Calculated properties

ice VIII (H2O) [I41/amd, no. 141], biaxial ε∥ = +0.5%, (001) plane by PBE+D3(BJ) -> energy relative to the unstrained cell -0.093 meV/atom, mean in-plane stress, positive in tension 0.292 GPa
cubic CsPbBr3 by PBE -> hole mass (harmonic mean over directions) 0.181 m_e [experiment: CsPbBr3 (Pnma): hole mass = 0.24 m_e (single crystal, angle-resolved photoelectron spectroscopy)]
cubic Mg2TiO4 [Fd-3m, no. 227], using the Mg2SiO4 cell parameters by AM05 -> computed smallest direct gap 4.864 eV
orthorhombic InGa2As3 [Imm2, no. 44], biaxial ε∥ = +1%, (010) plane by GFN1-xTB (tight binding) (remark: without LO-TO splitting) -> highest zone-center phonon frequency 249 cm⁻¹
vacancy-ordered double perovskite Cs2HfCl6, using the Cs2GeCl6 cell parameters by PW91 -> computed smallest direct gap 4.176 eV [experiment: unstrained Cs2HfCl6 (Fm-3m): optical gap = 5.6 eV (powder, photoluminescence excitation maximum of the intrinsic 375 nm emission)]
AlBN2 [Cm], +0.8% biaxial strain in the (100) plane by PBEsol -> volume 9.1 Å³ per atom
Ge4S3Se, two-dimensional crystal by rev-vdW-DF2 -> electron affinity 3.62 eV
PtCo5Si3 [Amm2] by PBEsol -> formation energy -0.39 eV per atom
Ta5Al2C3 [R-3m], +2% biaxial strain in the (0001) plane by PBE -> lattice constant a 3.162 Å, lattice constant c 49.09 Å, density 11.66 g/cm³, mean distance to the nearest neighbour 2.338 Å, shortest distance from Ta to its first shell of neighbours 2.197 Å, longest distance from Ta to its first shell of neighbours 2.243 Å
cubic TiTe2 [Fd-3m, no. 227] by PBEsol (remark: without LO-TO splitting) -> highest zone-center phonon frequency 255 cm⁻¹
trigonal TaW2CN2 [P3m1, no. 156] by MACE-MPA-0 (machine-learned potential) -> bulk modulus 316 GPa
wurtzite GaP [P63mc] by PBE -> volume 20.8 Å³ per atom [experiment: GaP (F-43m): volume = 20.24 Å³/atom (diffraction)]
LiGaMo2O8 [P-1], -1.2% biaxial strain in the (010) plane by r²SCAN+SOC -> mean electron effective mass 5.55 electron masses
GaTe, two-dimensional crystal, +6% in-plane uniaxial strain perpendicular to the shortest lattice vector by r²SCAN -> mean electron effective mass 0.27 electron masses
tetragonal InGaTe2 [I4/mcm, no. 140], (001) plane strained biaxially by +3.6%, remaining dimensions unchanged by CHGNet 0.3.0 (machine-learned potential) (remark: without LO-TO splitting) -> highest zone-center phonon frequency 162 cm⁻¹
monoclinic InGa2Al3N6 [Cm, no. 8] by r²SCAN -> computed band gap 2.43 eV
rhombohedral YbMnO2 [R-3m, no. 166] by PBE (remark: not the ground state) -> density 8.960 g/cm³, mean distance to the nearest neighbour 2.279 Å, lattice constant a 3.277 Å, lattice constant c 15.54 Å, mean distance from the Yb site to its 6 nearest neighbours 2.321 Å
trigonal Ga2InPSb2 [P3m1, no. 156] by PBEsol -> density 5.301 g/cm³, mean distance to the nearest neighbour 2.579 Å, lattice constant a 4.259 Å, lattice constant c 10.54 Å, mean distance from the P site to its 4 nearest neighbours 2.535 Å
hexagonal SnSb [P6/mmm, no. 191] by PBEsol (remark: without LO-TO splitting) -> highest zone-center phonon frequency 132 cm⁻¹
tetragonal PrNi2B2C [I4/mmm, no. 139] by SevenNet-0 (machine-learned potential) -> volume 11.5 Å³ per atom
orthorhombic TiWO5 [Pmn21, no. 31], biaxial ε∥ = -0.5%, (001) plane by MACE-MPA-0 (machine-learned potential) -> energy relative to the unstrained cell 0.617 meV/atom, mean in-plane stress, positive in tension -1.489 GPa
FeMg3S8 [R-3] by PET-OMat-S (machine-learned potential) -> shear modulus (Hill average) 45.87 GPa, Young's modulus (Hill average) 115.2 GPa, elastic constant C11 138.3 GPa, elastic constant C12 50.45 GPa, elastic constant C13 49.14 GPa, elastic constant C33 135.7 GPa
Al3As2Sb [I-4m2] by PET-MAD-S 1.6 (machine-learned potential) -> bulk modulus 61 GPa
tetragonal SnGeAs2 [I-42d, no. 122] by AM05 -> density of states within about 0.2 eV of the Fermi level 0.265 states/eV per atom
Li3Sb [Fm-3m], +2.4% biaxial strain in the (111) plane, other dimensions held by PBE -> mean distance to the nearest neighbour 2.833 Å, shortest distance from Li to its first shell of neighbours 2.830 Å, longest distance from Li to its first shell of neighbours 2.899 Å
cubic SrTiO3, +1.2% uniaxial deformation along [111] by PBE+U -> volume 12.4 Å³ per atom [experiment: unstrained SrTiO3 (Pm-3m): volume = 11.91 Å³/atom (diffraction)]
BaGe [Cmcm] by PET-MAD-S 1.6 (machine-learned potential) -> volume 33.1 Å³ per atom [experiment: volume = 32.45 Å³/atom (diffraction)]
orthorhombic Ge2SiC [Pmm2, no. 25], pressurized to 7.5 GPa by PBEsol -> density of states within about 0.4 eV of the Fermi level 0.143 states/eV per atom
cubic Li2CdPb [Fm-3m, no. 225] by PBE+D3 -> lowest optical phonon at the zone centre (negative if imaginary) 67.88 cm⁻¹
tetragonal GeScSbS4 [I-4m2, no. 119] by PET-MAD-S 1.6 (machine-learned potential) (remark: without LO-TO splitting) -> highest zone-center phonon frequency 307 cm⁻¹
cubic TiO2 [Fm-3m, no. 225] by LDA -> computed smallest direct gap 1.790 eV [experiment: TiO2 (anatase, I41/amd): smallest direct gap = 3.98 eV (experiment quoted from earlier work)]
tetragonal PbZrO3 [P4mm, no. 99] by PBEsol (remark: doubtful) -> lattice constant c 4.257 Å